{"compound": "LiSbOTe", "space_group": "#160", "method": "SevenNet-l3i5 (machine-learned potential)", "frequency of the lowest Γ-point optical mode (negative values denote imaginary frequencies) [cm^-1]": -149.2}
{"compound": "wurtzite cadmium(II) selenide", "space_group": "#186", "system": "(0001) in-plane biaxial strain of +0.8%", "method": "bond-order (force field)", "frequency of the lowest Γ-point optical mode (negative values denote imaginary frequencies) [cm^-1]": 54.04}
{"compound": "AuBiS2", "space_group": "Amm2", "method": "PET-OMat-S (machine-learned potential)", "remark": "without LO-TO splitting", "highest phonon wavenumber at q = 0 (without LO–TO splitting) [cm^-1]": 223}
{"compound": "LiLa2RuO6", "space_group": "P21/c", "system": "+1.5% uniaxial strain along [010]", "method": "MACE-MPA-0 (machine-learned potential)", "remark": "not the ground state", "average volume per atom [Å³ per atom]": 12.7, "measured": "unstrained LiLa2RuO6 (P21/c): volume 12.20 Å³/atom (diffraction)"}
{"compound": "WMo3S8", "space_group": "Imm2", "system": "+2.4% biaxial strain in the (010) plane, other dimensions held", "method": "MACE-MPA-0+D3(BJ) (machine-learned potential)", "strain energy E_s [meV atom⁻¹]": 21.56, "mean biaxial stress (tension positive) [GPa]": 7.539}
{"compound": "HfTa2NbC4", "space_group": "#65", "system": "under uniaxial strain of -1.5% in the [100] direction", "method": "DFT-PBE", "average volume per atom [Å³ per atom]": 11.4}
{"compound": "Bi3SbS6", "system": "isolated sheet", "method": "LAK", "remark": "doubtful", "conduction band minimum below the vacuum level [eV]": 4.95}
{"compound": "Te3MoO12", "space_group": "#148", "system": "(0001) in-plane biaxial strain of +1%", "method": "DFT-PBE", "(0001) out-of-plane strain [%]": -0.710}